DFT results

Within HSE06 hybrid DFT, silicon disulfide (SiS2) (space group I-4, #82) is found to have an atomic volume of 27.9 Å^3/atom. In experiments on SiS2 (I-42d), the volume is 21.34 Å³/atom (diffraction).
skutterudite Ir2Sn3S3 was studied in r2SCAN+rVV10, where its total magnetic moment per atom equals 0.00 μ_B/atom.
FeSi-type ruthenium monosilicide was studied in HSE06 hybrid DFT, where its theoretical band gap equals 0.74 eV. Measurements on RuSi (P213) find a band gap of 0.31 eV (activated resistivity).
SrCu9Au4 (space group I4/mcm) was studied in r2SCAN meta-GGA, where its formation energy from the elements equals -0.16 eV atom⁻¹.
Within HSE06 hybrid DFT, AlLaN2 (space group P2_1/c, #14) is found to have a theoretical band gap of 3.59 eV.
Al2Ga3Ni8Mn2Si (space group P4mm, #99) was studied in r2SCAN meta-GGA, where its ρ_calc equals 7.70 g/cm^3, its ΔE vs. competing phases equals 41 meV atom⁻¹, its E_coh per atom equals 4.46 eV atom⁻¹ and its electronic DOS g(EF) equals 0.48 per eV per atom.
AlZn4Cu5 (space group P4/mmm, #123) was studied in r2SCAN meta-GGA, where its total magnetic moment per atom equals 0.00 μ_B/atom.
MnBi2O4 (space group P4/ncc, #130) was studied in r2SCAN+U, where its theoretical band gap equals 1.58 eV.
CuNi2Co (space group P4/mmm, #123) was studied in r2SCAN meta-GGA, where its K0 equals 199 GPa.
VS3 (space group P21/m) was studied in Boltzmann equation in r2SCAN+rVV10, where its coherence fraction κC/(κP + κC) at 300 K from r2SCAN BTE calculations equals 1.80 % and its mode-averaged phonon linewidth normalized by frequency at 300 K in r2SCAN with van der Waals corrections equals 2.0 %.
Cr2SrO4 (space group Pnma, #62) was studied in r2SCAN meta-GGA, where its total magnetic moment per atom equals 0.00 μ_B/atom.
Within r2SCAN+rVV10, OsO2Br2 (space group I4/mmm, #139) is found to have a formation energy from the elements of -0.67 eV atom⁻¹.
Within HSE06 hybrid DFT, Na2PdC4 (space group P21/c) is found to have an atomic volume of 15.2 Å^3/atom.
B4As3P (space group I-42m, #121) was studied in G₀W₀@r2SCAN (with r2SCAN's spin-orbit coupling added), where its smallest direct bandgap in single-shot GW (G₀W₀) with spin–orbit effects equals 2.18 eV and its theoretical G0W0+SOC direct–fundamental gap difference equals 0.21 eV.
Within r2SCAN meta-GGA, Ac4Sn3 (space group I-43d) (no spin) is found to have a formation energy from the elements of -0.87 eV atom⁻¹.
Within HSE06+D3, BiSiTe3 (space group R-3, #148) is found to have a theoretical band gap of 1.07 eV. Measurements on BiSiTe3 (R-3) find a band gap of 0.25 eV (infrared absorption edge).
Within r2SCAN meta-GGA, francium hydride (FrH) (space group Pm-3m, #221) (remark: with spin-orbit coupling) is found to have a ΔE vs. competing phases of 31 meV atom⁻¹.
GaLi3Ge2 (space group Cmcm, #63) (wavelength: 633, thickness: 10) was studied in r2SCAN, for the best-conducting or the mean polarisation, where its energy of the first plasmon for the polarisation of highest conductivity or averaged over polarisations equals 14.30 eV.
Within HSE06+D3, AlS (space group P63/mmc) is found to have a theoretical lowest direct bandgap of 3.11 eV, a ρ_calc of 2.35 g/cm^3 and a ΔE vs. competing phases of 77 meV atom⁻¹.
digallium pentatelluride (Ga2Te5) (space group C2/m, #12) (temperature: 600, bands: hse06, carriers: holes, doping: 19) was studied in AMSET without the carriers' screening of phonons (r2SCAN's bands fitted to HSE06's, with spin-orbit coupling), where its Seebeck coefficient calculated with AMSET at 600 K and a hole concentration of 10¹⁹ cm⁻³ equals 385 uV/K, its maximum p-type power factor along the best axis at 600 K from AMSET equals 16.3 μW/(cm K²) and its p-type power factor anisotropy at 600 K (AMSET, best-axis peak over worst-axis value at the same doping) equals 5.3.
tristrontium tungstate (Sr3WO6) (space group P2_1/c, #14) was studied in r2SCANh, where its formation energy from the elements equals -2.97 eV atom⁻¹.
Ta2SrN4 (space group P2_1, #4) was studied in HSE06 hybrid DFT, where its total magnetic moment per atom equals 0.00 μ_B/atom.
Within r2SCAN+DMFT at 600 K with a fixed double counting, paramagnetic, with an assumed rate for phonons, Co5CdIn10 (space group Pm) (remark: with mostly assumed scattering) is found to have a dc resistivity ρ at T = 600 K (DMFT) of 163 micro-ohm cm.
Within r2SCAN, from the optical spectrum, Sc4ON3 (space group Pm-3m, #221) is found to have a plasma frequency of the conduction electrons of 4.54 eV.